Calculated properties

Compound; Space group; System; experiment; Functional; Remark; Result
FrTl2Cl3; I4/mmm; -; -; HSE; -; "theoretical widest gap in the density of states around EF 4.099 eV; theoretical energy gap between occupied and unoccupied states 4.099 eV"
Ca2MgS3; P-3m1; substitutional antimony on the magnesium site (Sb_Mg), 1 in 4; -; DD-r²SCANH; -; "theoretical widest gap in the density of states around EF 1.574 eV; theoretical energy gap between occupied and unoccupied states 0.630 eV; cell spin magnetic moment 1 μB; largest on-site spin moment 0.443 μB"
ordered Sc0.8Al0.2N; I4/m; neutral vacant scandium site (Va_Sc), 30-atom cell; -; HSE; doubtful: the moment doesn't fit the electron count, so bands are partly filled on this k-mesh; "theoretical widest gap in the density of states around EF 1.068 eV; theoretical energy gap between occupied and unoccupied states 0.000 eV; cell spin magnetic moment 1.499 μB; largest on-site spin moment 0.432 μB"
ordered Zr0.75Ti0.25O2; I-42m; neutral antisite titanium on the zirconium sublattice (Ti_Zr) (8-fold site), 24-atom cell; -; GW (G₀W₀@PBEsol); -; "theoretical widest gap in the density of states around EF 4.067 eV; theoretical energy gap between occupied and unoccupied states 4.067 eV"
MgCd3Hg2Te6; P1; substitutional antimony on the tellurium site (Sb_Te) (site 1 of 6), 1 in 12; -; HSE; -; "theoretical widest gap in the density of states around EF 0.709 eV; theoretical energy gap between occupied and unoccupied states 0.000 eV"
scheelite zirconium germanate; -; substitutional cerium on the zirconium site (Ce_Zr), 1 in 4; -; HSE; -; "theoretical widest gap in the density of states around EF 3.721 eV; theoretical energy gap between occupied and unoccupied states 3.721 eV"
CaZn2O3; P3m1; -; -; LDA; -; "theoretical widest gap in the density of states around EF 1.184 eV; theoretical energy gap between occupied and unoccupied states 1.184 eV"
NaCaIrH6; F-43m; -; -; HSE; -; "theoretical widest gap in the density of states around EF 4.819 eV; theoretical energy gap between occupied and unoccupied states 4.819 eV"
trigonal lithium niobate; -; -; band gap = 4.19 eV (ultraviolet reflectivity); HSE03; -; "theoretical widest gap in the density of states around EF 4.865 eV; theoretical energy gap between occupied and unoccupied states 4.865 eV"
niobium diarsenide (NbAs2); C2/m; -; band gap = 0 eV (a metal, no gap); CAM-B3LYP+SOC; -; "theoretical widest gap in the density of states around EF 0.434 eV; theoretical energy gap between occupied and unoccupied states 0.434 eV"
Al4PAs2Sb; Amm2; -; -; r²SCANh; -; "theoretical widest gap in the density of states around EF 1.484 eV; theoretical energy gap between occupied and unoccupied states 1.484 eV"
SrYAgSe3; C2/m; -; -; HSE; -; "theoretical widest gap in the density of states around EF 1.583 eV; theoretical energy gap between occupied and unoccupied states 1.583 eV"
Pb3SeTe2; P-1; -; -; TASK; -; "theoretical widest gap in the density of states around EF 1.495 eV; theoretical energy gap between occupied and unoccupied states 1.495 eV"
InAl5As4Sb2; P3m1; Hg substituting for Al (site 4 of 5), 1 in 20; -; HSE; doubtful; "theoretical widest gap in the density of states around EF 0.612 eV; cell spin magnetic moment 0.000 μB; largest on-site spin moment 0.000 μB"
C2HO2; P21/m; -; -; HSE06+D3(BJ); -; "theoretical widest gap in the density of states around EF 4.125 eV; theoretical energy gap between occupied and unoccupied states 4.125 eV"
LiScAs2O7; C2; -; -; GGA-PBEsol; -; "theoretical widest gap in the density of states around EF 3.788 eV; theoretical energy gap between occupied and unoccupied states 3.788 eV"
zinc-blende beryllium selenide; F-43m; -; band gap = 4.2 eV; RS-DDH; -; "theoretical widest gap in the density of states around EF 3.757 eV; theoretical energy gap between occupied and unoccupied states 3.757 eV"
SnB2TiO6; R-3; substitutional tantalum on the titanium site (Ta_Ti), 1 in 4; -; AM05; doubtful: the cells may differ in a second way, such as a distortion that only some of them made, so their differences needn't come from the stated change; theoretical widest gap in the density of states around EF 2.494 eV
Sr3Sn2O7; Cmcm; substitutional germanium on the oxygen site (Ge_O) (site 1 of 4), 1 in 14; -; HSE; -; "theoretical widest gap in the density of states around EF 0.805 eV; theoretical energy gap between occupied and unoccupied states 0.805 eV"
Al6PAs3Sb2; Pm; neutral Sb vacancy (site 1 of 2), 24-atom cell; -; HSE; -; "theoretical widest gap in the density of states around EF 0.270 eV; theoretical energy gap between occupied and unoccupied states 0.000 eV"
zeta-niobium pentoxide; -; substitutional zirconium on the niobium site (Zr_Nb), 1 in 8; undoped Nb2O5 (phase not stated): band gap = 3.48 eV; GW (G₀W₀@r²SCAN); -; "theoretical widest gap in the density of states around EF 2.595 eV; theoretical energy gap between occupied and unoccupied states 1.689 eV"
barium metaplumbate (BaPbO3); Imma; substitutional phosphorus on the oxygen site (P_O) (5-fold site), 1 in 18; -; HSE; -; "theoretical widest gap in the density of states around EF 0.532 eV; theoretical energy gap between occupied and unoccupied states 0.532 eV; cell spin magnetic moment 1 μB; largest on-site spin moment 0.568 μB"
AgPd2AuO4; P2/m; -; -; HSE; -; "theoretical widest gap in the density of states around EF 0.743 eV; theoretical energy gap between occupied and unoccupied states 0.743 eV"
V3GaO8; Cm; -; -; r²SCAN; -; "theoretical widest gap in the density of states around EF 1.115 eV; theoretical energy gap between occupied and unoccupied states 0.000 eV"
Sc2Zn2O5; R3m; neutral antisite zinc on the scandium sublattice (Zn_Sc) (5-fold site), 36-atom cell; -; RS-DDH; -; "theoretical widest gap in the density of states around EF 3.551 eV; theoretical energy gap between occupied and unoccupied states 0.922 eV; cell spin magnetic moment 1 μB; largest on-site spin moment 0.440 μB"
lead selenide (PbSe); P-3m1; neutral antisite selenium on the lead sublattice (Se_Pb), 36-atom cell; undoped PbSe (Fm-3m): band gap = 0.28 eV (300 K); HSE; doubtful: the cell's symmetry or starting geometry may have kept it from a lower structure; "theoretical widest gap in the density of states around EF 0.513 eV; theoretical energy gap between occupied and unoccupied states 0.000 eV"
monoclinic CaGe2O5; -; substitutional phosphorus on the germanium site (P_Ge) (6-fold site), 1 in 8; -; r²SCAN+rVV10; doubtful: the cells may differ in a second way, such as a distortion that only some of them made, so their differences needn't come from the stated change; theoretical widest gap in the density of states around EF 3.093 eV
wolframite-type gallium tantalate; P2/c; substitutional nickel on the tantalum site (Ni_Ta), 1 in 4; undoped GaTaO4 (P2/c): band gap = 4.61 eV (powder, diffuse reflectance); HISS; -; "theoretical widest gap in the density of states around EF 2.407 eV; theoretical energy gap between occupied and unoccupied states 0.348 eV; cell spin magnetic moment 1 μB; largest on-site spin moment 0.432 μB"
W3MoS4Te4; -; substitutional iodine on the sulfur site (I_S) (site 2 of 2) in a sheet, 1 in 12; -; r²SCAN; -; "theoretical widest gap in the density of states around EF 0.961 eV; theoretical energy gap between occupied and unoccupied states 0.000 eV"
La2MoO6; I4_1/acd; -; optical gap = 3.65 eV (at an unstated temperature, by reflection spectroscopy, on a powder); M06-SX; -; "theoretical widest gap in the density of states around EF 4.265 eV; theoretical energy gap between occupied and unoccupied states 4.265 eV"
tetragonal zircon bismuth vanadate; -; -; -; HSE; -; "theoretical widest gap in the density of states around EF 3.720 eV; theoretical energy gap between occupied and unoccupied states 3.720 eV"
InNH5OF4; P-1; -; -; mBJ; -; "theoretical widest gap in the density of states around EF 8.140 eV; theoretical energy gap between occupied and unoccupied states 8.140 eV"